We ran MACE-MPA-0 (machine-learned potential) on a sheet of CuGaBr4 (+4% biaxial strain in its plane) and found that its strain energy is 12.65 meV atom⁻¹ and its mean in-plane 2D stress (positive = tensile) is 1.042 N/m.

We ran DFT-PBE on Hg2CdS3 (P3m1, no. 156) (remark: doubtful: the k-mesh, or the interpolation on it, may be too coarse) and found that its speed of sound (longitudinal, polycrystalline) is 3.370 km s⁻¹, its polycrystalline shear wave velocity is 1.553 km s⁻¹ and its Debye temperature (elastic) is 174.2 K.

We ran DFT-PBE on Ni9Fe3Dy2As7 (P-6, no. 174) and found that its cell parameter a is 9.404 Å and its c-axis length is 3.815 Å.

We ran PET-OMat-S (machine-learned potential) on Al2NiCo (Pm, no. 6) and found that its incompressibility is 164 GPa.

We ran DFT-PBE on CuLi4F5 (R-3m, no. 166) and found that its formation energy is -2.53 eV/atom.

We ran PW91 on ZnCdMg2O4 (P4/mmm, no. 123) ((100) plane strained biaxially by -0.5%) and found that its strain energy is 0.409 meV atom⁻¹ and its avg. in-plane stress (+ = tension) is -1.194 GPa.

When HfTiSi4 (Amm2) (+2.4% shear strain between [010] and [100]) is calculated with DFT-PBE, the mean nearest-neighbor separation is 2.517 Å, the minimum distance from Ti to its nearest neighbors is 2.585 Å and the longest Ti–X distance (X = first-shell neighbor) is 2.803 Å.

When NbAs (I4_1md, no. 109) is calculated with DFT-PBEsol, the computed band gap is 0.00 eV. Experimentally, it has a band gap of 0 eV (a metal, no gap).

We ran DFT-PBE on LaH2F (P6/mmm, no. 191) (uniaxial [11-20] strain of -2%) and found that its volume is 17.4 Å³/atom.

We ran DFT-PBEsol on InI (Cmcm, no. 63) (uniaxial [010] strain of -1.6%) and found that its effective mass of electrons is 0.19 m_0.

We ran rev-vdW-DF2 on Ga4Se3S (P3m1, no. 156) and found that its effective mass of electrons is 0.12 m_0.

We ran WC on ZnSr2H6 (I4/mmm, no. 139) (remark: doubtful: it includes the strain energy of another functional's geometry) and found that its formation energy is -0.52 eV/atom.

When TaVO5 (Pm) is calculated with DFT (LDA), the cell parameter a is 3.738 Å, the b is 3.598 Å, the c-axis length is 6.287 Å, the ρ_calc is 6.231 g cm⁻³, the mean nearest-neighbor separation is 1.810 Å and the conventional unit-cell parameter β is 100.6 °.

We ran BLYP on NbTa3HfC5 (I4mm, no. 107) ((100) plane strained biaxially by +0.75%) and found that its D(E) averaged from about 0.2 eV below to about 0.2 eV above E_F is 0.315 states/eV per atom.

We ran DFT (r2SCAN) on Al7PAs6 (R3) and found that its formation energy is -0.65 eV/atom.

When P-WCu2S4 ((001) plane strained biaxially by -1.5%) is calculated with PBE+D3(BJ) (remark: without LO-TO splitting), the maximum zone-center phonon frequency (no LO-TO splitting) is 450 1/cm.